Calculations on AsCl3FRb (space group P1) ((001)-plane biaxial strain: -1.5%) with HSE06 yield a calculated band gap Eg of 4.7 eV.
Calculations on PdPt2Bi2 intermetallic (space group R-3m) with HSE06 yield a wavenumber of the lowest-lying optical phonon at the Brillouin zone centre (negative if imaginary) of 75.52 1/cm.
With BLYP, we obtain for CaAuCuGe2 (calcium gold copper germanide) (space group I-4m2) a calculated band gap Eg of 0.0 eV.
With PBEsol, we obtain for Pt2CuAl intermetallic (space group Fm-3m) a wavenumber of the lowest-lying optical phonon at the Brillouin zone centre (negative if imaginary) of 112.5 1/cm.
Calculations on NaCl-type BrNa (uniaxially strained by -1% along [110]) with LDA+SOC yield a reciprocal of the direction-averaged inverse hole effective mass of 0.967 m_0.
With LDA, we obtain for InSiTe4TlZn (space group I222) (uniaxially strained by +0.5% along [100]) a total energy per atom referenced to zero strain of 0.107 meV/atom and a uniaxial stress (+ tensile, − compressive) of 0.308 GPa.
With r²SCAN, we obtain for La2YFe3Si6 (space group C2/m) (+3.38% shear strain between [100] and [010]) a D(E) averaged from about 0.4 eV below to about 0.4 eV above EF of 0.701 states/eV per atom, a total energy per atom referenced to zero strain of 3.995 meV/atom and a tangential stress of 2.214 GPa.
With PBEsol, we obtain for Rb2PbZnF6 (space group Fm-3m) (at 2.5 GPa) an average volume per atom of 17 Å^3/atom.
With SOGGA, we obtain for RuPdAs (ruthenium palladium arsenide) (space group F-43m) (remark: without LO-TO splitting) a maximum zone-center phonon frequency (no LO-TO splitting) of 254 1/cm.
Calculations on GeO (space group Pmn21) with LDA yield a wavenumber of the lowest-lying optical phonon at the Brillouin zone centre (negative if imaginary) of 108.0 1/cm.
With PBEsol, we obtain for cubic double perovskite AlO6Sr2Ta (uniaxially strained by +1.2% along [001]) a calculated band gap Eg of 3.5 eV.
Calculations on NbMo5Ir2 intermetallic (space group P-4m2) with r²SCAN yield a D(E) averaged from about 0.2 eV below to about 0.2 eV above EF of 1.056 states/eV per atom.
With MS-PBEl, we obtain for GeNV2 (space group P63/mmc) an average volume per atom of 12 Å^3/atom.
Calculations on As4BeCdGe2 (space group I-42m) with r²SCAN (remark: without LO-TO splitting) yield a maximum zone-center phonon frequency (no LO-TO splitting) of 503 1/cm.
Calculations on C7Si5Ti2 (space group R3m) with WC (remark: doubtful: it includes the strain energy of another functional's geometry) yield a formation enthalpy of -0.2 eV per atom.
Calculations on Hg6Se4TeS (space group Cm) with HSE06 yield a calculated band gap Eg of 0.0 eV.
With r²SCAN, we obtain for BaSrPdGa intermetallic (space group R3m) (at p = 2 GPa) an average volume per atom of 34 Å^3/atom.
Calculations on LiH2N (space group Cm) with PBEsol yield an average volume per atom of 7 Å^3/atom. Experiment gives LiH2N (I-4) a volume of 8.15 Å³/atom (diffraction).
With PET-OMAD-S (machine-learned potential), we obtain for ordered In0.75Ga0.25Sb (space group P-4m2) a c44 of 27.84 GPa, a Poisson's ratio νH in the Hill approximation of 0.291, a Vickers hardness (empirical model) of 3.064 GPa, a polycrystalline longitudinal sound velocity of 3.485 km s⁻¹, a polycrystalline transverse sound velocity of 1.893 km s⁻¹ and a Debye temperature derived from elastic moduli of 196.0 K.
Calculations on Zr3CuAl3Si2 (zirconium copper aluminum silicide) (space group P-62m) with PBEsol yield a wavenumber of the lowest-lying optical phonon at the Brillouin zone centre (negative if imaginary) of 129.9 1/cm.
With PBEsol, we obtain for AlAsGa3P3 (space group Pm) a VRH shear modulus G of 47.70 GPa, an isotropic Young's modulus in the Voigt–Reuss–Hill (VRH) scheme of 119.6 GPa, a Poisson's ratio νH in the Hill approximation of 0.254, a Vickers hardness (empirical model) of 7.202 GPa and a polycrystalline longitudinal sound velocity of 5.990 km s⁻¹.
With GLLB-SC, we obtain for Ca2NBr (space group R3m) an electron effective mass of 0.33 m_0.
With MACE-MPA-0 (machine-learned potential), we obtain for BaIn2 intermetallic (space group P63/mmc) a c44 of 36.77 GPa, a Poisson's ratio νH in the Hill approximation of 0.161, a polycrystalline longitudinal sound velocity of 3.175 km s⁻¹, a polycrystalline transverse sound velocity of 2.019 km s⁻¹ and a Debye temperature derived from elastic moduli of 208.7 K.
With PET-OMAD-S (machine-learned potential), we obtain for Ti3VC2P2 (space group P3m1) a wavenumber of the lowest-lying optical phonon at the Brillouin zone centre (negative if imaginary) of 167.1 1/cm.
With PET-OMAD-S (machine-learned potential), we obtain for La2YCd intermetallic (space group P4/mmm) an average volume per atom of 29 Å^3/atom.
With PET-OMAD-S (machine-learned potential), we obtain for BaCaCu intermetallic (space group I4mm) a formation enthalpy of 0.1 eV per atom.
With mBEEF, we obtain for Ni3In2Se2 (space group R-3m) (-2.25% biaxial strain in the (11-20) plane) a D(E) averaged from about 0.2 eV below to about 0.2 eV above EF of 0.459 states/eV per atom.
Calculations on Al2NP (space group P3m1) (-0.8% biaxial strain in the (11-20) plane) with r²SCAN yield a lattice constant a of 3.447 Å, a lattice parameter c of 5.709 Å, a ρ of 2.778 g/cc, a mean nearest-neighbour (NN) spacing of 2.011 Å, a shortest P–X distance (X in the first shell) of 2.236 Å and a maximum first-shell P–neighbour separation r_max of 2.342 Å.
With AFQMC, we obtain for ordered AlAs0.25Sb0.75 (space group Pmm2) an atomisation energy per atom of 3.582 eV per atom.
With MACE-MPA-0 (machine-learned potential), we obtain for LaPt2ZnSi2 (lanthanum platinum zinc silicide) (space group P-3m1) an average volume per atom of 18 Å^3/atom.
With SevenNet-0 (machine-learned potential), we obtain for Zr6Cr3Ir2Pd intermetallic (space group Cmmm) an incompressibility of 206 GPa.
With r²SCAN, we obtain for CsBe2Cl5 (cesium beryllium chloride) (space group C2) an average volume per atom of 26 Å^3/atom.